Calculated properties

GaAl2BSb4 in P3m1
functional: PET-MAD-S 1.6 (machine-learned potential)
wavenumber of the lowest-lying optical phonon at the Brillouin zone centre (negative if imaginary): 43.22 cm⁻¹

AuNiCd2Pb2 in F222
functional: SevenNet-l3i5 (machine-learned potential)
wavenumber of the lowest-lying optical phonon at the Brillouin zone centre (negative if imaginary): 29.52 cm⁻¹

tetragonal Ta₃V₃N₄ in #99
functional: PET-OMat-S (machine-learned potential)
wavenumber of the lowest-lying optical phonon at the Brillouin zone centre (negative if imaginary): 40.66 cm⁻¹

L12 FeNi₃ in #221
functional: PBEsol
wavenumber of the lowest-lying optical phonon at the Brillouin zone centre (negative if imaginary): 209.6 cm⁻¹

tetragonal TaP in #109, -1.5% [100] uniaxial strain
functional: PET-OMAD-S (machine-learned potential)
wavenumber of the lowest-lying optical phonon at the Brillouin zone centre (negative if imaginary): 134.2 cm⁻¹

marcasite FeS₂ in #58, +1.6% axial strain along [001] at fixed cross-section
functional: PBE
wavenumber of the lowest-lying optical phonon at the Brillouin zone centre (negative if imaginary): 213.0 cm⁻¹

wurtzite HgTe
functional: PET-MAD-S 1.6+D3(BJ) (machine-learned potential)
wavenumber of the lowest-lying optical phonon at the Brillouin zone centre (negative if imaginary): 20.24 cm⁻¹

rock salt CaTe in #225, -2% [001] uniaxial strain
functional: r2SCAN
wavenumber of the lowest-lying optical phonon at the Brillouin zone centre (negative if imaginary): 154.7 cm⁻¹

wurtzite GaN
functional: GFN1-xTB (tight binding)
wavenumber of the lowest-lying optical phonon at the Brillouin zone centre (negative if imaginary): 97.16 cm⁻¹

anatase-type SnO₂ in #141
functional: r2SCAN
wavenumber of the lowest-lying optical phonon at the Brillouin zone centre (negative if imaginary): 153.5 cm⁻¹
mean electronic dielectric constant ε∞: 3.773
orientationally averaged refractive index in the long-wavelength limit: 1.942
experiment: SnO2 (P42/mnm): refractive index = 1.997 (at 589 nm); SnO2 (rutile, P42/mnm): electronic permittivity = 3.92 (low temperature)

Pb2ZrTiO6 in R3m
functional: PBEsol
wavenumber of the lowest-lying optical phonon at the Brillouin zone centre (negative if imaginary): -67.25 cm⁻¹
mean electronic dielectric constant ε∞: 6.915
orientationally averaged refractive index in the long-wavelength limit: 2.630
signed birefringence (nε − nω): -0.095
experiment: PbZr0.5Ti0.5O3 (alloy, P4mm): refractive index = 2.54 (film, ellipsometry at 633 nm); PbZr0.5Ti0.5O3 (perovskite, P4mm): electronic permittivity = 5.64 (film, spectroscopic ellipsometry)

trigonal SrMg₂P₂ in #164, with the lattice vectors of SrMg₂As₂
functional: PBE
wavenumber of the lowest-lying optical phonon at the Brillouin zone centre (negative if imaginary): 101.8 cm⁻¹
mean electronic dielectric constant ε∞: 7.852